Simulation summary

Task: estimate the GGA-PBE result for pyrite-type SnO2 in Pa-3.
Answer: cell volume per atom 11 A^3/atom
In the lab, SnO2 (P42/mnm) shows a volume of 11.92 Å³/atom (diffraction).

Q: What does GGA-PBEsol give for tetragonal HfO2 (-1% uniaxial deformation along [001])?
A: The cell volume per atom is 11 A^3/atom.
Experimentally, unstrained HfO2 (P21/c) has a volume of 11.53 Å³/atom (diffraction).

Q: What does r2SCAN+D3(BJ) give for Ge2O3H2 in R-3?
A: The m_e* is 0.87 mₑ.

Q: What does GGA-PBE give for Hf2ZrMoO8 in Pmm2?
A: The highest spin magnetic moment among all atomic sites is 1.679 Bohr magnetons and the hole effective mass m_h* harmonically averaged over directions is 2.110 mₑ.

Q: What does LDA give for Ga2ScB3As6 in P3m1?
A: The ΔE_f is 0.0 eV atom⁻¹.

Task: estimate the LDA result for rock-salt AgF ((110) biaxial strain, ε = +0.5%).
Answer: Fermi-surface average of v_F 2.243 10⁵ m/s, strain-induced change in total energy -0.081 meV/atom and average in-plane normal stress (+ tensile, − compressive) -0.135 GPa

Q: What does GGA-PBE give for ordered In0.75Ga0.25Sb in Amm2 (P = 6 GPa)?
A: The cell volume per atom is 31 A^3/atom.

Task: estimate the r²SCAN result for ordered Sn0.25Si0.75C in Amm2 (+1.6% uniaxial deformation along [100]).
Answer: hole effective mass m_h* harmonically averaged over directions 0.448 mₑ, strain-induced change in total energy 3.492 meV/atom and applied uniaxial stress (σ > 0 for tension) 6.013 GPa

Task: estimate the GGA-PBE result for delafossite CuTaN2.
Answer: hole effective mass m_h* harmonically averaged over directions 0.338 mₑ

Task: estimate the GGA-PBE result for LuInGaAlO6 in Cm.
Answer: ΔE_f -2.4 eV atom⁻¹

Q: What does GGA-PBE give for NaTl in P4/mmm (P4/mmm order)?
A: The average DOS within approximately ±0.4 eV of the Fermi level is 0.470 states/eV per atom.

Task: estimate the MACE-MPA-0 (machine-learned potential) result for PbZnSSe in P4/mmm (remark: without LO-TO splitting).
Answer: highest phonon wavenumber at q = 0 (without LO–TO splitting) 164 cm^-1

Q: What does GGA-PBEsol give for InScN2 in I-42d?
A: The m_e* is 0.45 mₑ.

Q: What does Stillinger-Weber (force field) give for Cd3S2Te in P3m1 ((0001) biaxial strain, ε = -3%)?
A: The lowest q = 0 optical phonon frequency ν_opt (minus sign if imaginary) is 57.94 cm^-1.

Task: estimate the MS2 result for GaBAsSb in P3m1.
Answer: cell volume per atom 19 A^3/atom

Task: estimate the GGA-PBE result for CaCl2-type CaBr2 (+0.5% uniaxial deformation along [010]).
Answer: hole effective mass m_h* harmonically averaged over directions 0.912 mₑ, strain-induced change in total energy 0.038 meV/atom and applied uniaxial stress (σ > 0 for tension) 0.069 GPa

Q: What does HSE06@PBE give for Mo3WS5Se3 in P3m1 (-0.8% biaxial strain in the (0001) plane)?
A: The theoretical bandgap energy is 1.1 eV.

Task: estimate the PBE+D4 result for a two-dimensional structure of ordered AlTe0.25Se0.5S0.25.
Answer: hole effective mass m_h* harmonically averaged over directions 0.239 mₑ

Task: estimate the PBE0@PBE result for PdBr2 in C2/c.
Answer: theoretical smallest direct gap 2.960 eV

Q: What does HSE give for ordered CdSe0.5Te0.5 in P3m1 ((0001) biaxial strain, ε = +3%)?
A: The theoretical smallest direct gap is 0.882 eV.

Task: estimate the GGA-PBEsol result for ordered TiGa0.5Al0.5 in Pmmm.
Answer: theoretical bandgap energy 0.0 eV

Q: What does PBE+D3(BJ) give for WMoS4 in P-6m2?
A: The ρ is 6.517 g/cm^3, the mean nearest-neighbour (NN) spacing is 2.403 Å, the lattice constant a is 3.151 Å, the c is 12.09 Å and the Mo-site bond length averaged over the 6 nearest neighbours is 2.400 Å.

Task: estimate the GGA-PBEsol result for ordered Cd0.75Zn0.25Se in Pm.
Answer: m_e* 0.06 mₑ

Q: What does GGA-PBEsol give for SrAl2SnO6 in I-42m?
A: The ρ is 5.731 g/cm^3, the mean nearest-neighbour (NN) spacing is 1.983 Å, the lattice constant a is 5.273 Å and the c is 7.426 Å.